DFT results

r²SCAN+D3(BJ) run on Cu in Fm-3m, (111) surface, 12.6 Å film (remark: doubtful: it includes the strain energy of another functional's geometry) finished: E_surf = 1.99 J/m^2 [experimental value: Cu (Fm-3m): mean surface energy 1.65 J/m² (solid-vapour)]
DFT (LDA) run on TiHf2SiO8 in I-4m2, #119 finished: atomic volume = 11.1 Å3/atom
PET-OMat-S (machine-learned potential) run on marcasite-type ruthenium ditelluride finished: atomic volume = 23.4 Å3/atom [experimental value: volume 22.66 Å³/atom (diffraction)]
DFT-PBE run on HfTiCN in R3m, #160, (11-20)-oriented surface, 4.7 Å film finished: workfunction = 3.49 eV
DFT-PBE run on L12 Pt3V, (111)-oriented surface, 6.7 Å film finished: net spin moment = 0.26 μB/atom
DFT-PBE run on TiHfGe2Si2 in F222, #22, (110)-oriented surface, 4.3 Å film (remark: doubtful: it includes the strain energy of another functional's geometry) finished: E_surf = 1.65 J/m^2
DFT-PBEsol run on TiO2 in Pnma, Nb substituting for Ti, 1 in 8 finished: calculated max. energy gap near E_F = 2.784 eV, calculated energy gap between occupied and unoccupied states = 0.000 eV [experimental value: undoped TiO2 (anatase, I41/amd): band gap 3.28 eV (commercial powder, 9 m2/g)]
DFT (LDA) run on GaInSTe in Pmn21, #31 finished: atomic volume = 24.4 Å3/atom
DFT-PBE run on Al6As5P in Cm, #8, (010)-oriented surface, 18.1 Å film finished: electron affinity (EA) = 4.37 eV
optB88-vdW run on SnGeSiN4 in Pm, neutral N vacancy (site 3 of 8), 28-atom cell, from the pure elements (remark: doubtful: it includes the strain energy of another functional's geometry) finished: formation energy = 4.87 eV
PBE+D3 run on BiSbTe3 in P2/m, #10, sheet, 2 layers finished: electron band mass = 0.09 m0
DFT (r2SCAN) run on Sn4VS5Se5 in Cm, #8, chlorine replacing sulfur (site 5 of 5), 10% Cl finished: net spin magnetic moment per cell = 3 μ_B, largest atomic spin magnetic moment = 1.710 μ_B
DFT (r2SCAN) run on open-framework Si (Si24) in Cmcm, neutral Si vacancy (site 2 of 3), 36-atom cell finished: largest atomic spin magnetic moment = 0.207 μ_B
DFT-PBEsol run on yttrium hexaboride in Pm-3m, #221 finished: DOS within ~0.4 eV of E_F = 0.119 states/eV per atom
DFT-PBEsol run on GeSi2N4 in P21/m, #11, (010)-oriented surface, 4.4 Å film finished: electron affinity (EA) = 5.31 eV
DFT (LDA) run on Pt4SeS7 in P3m1, #156, sheet, 3 layers (remark: doubtful) finished: electron affinity (EA) = 5.32 eV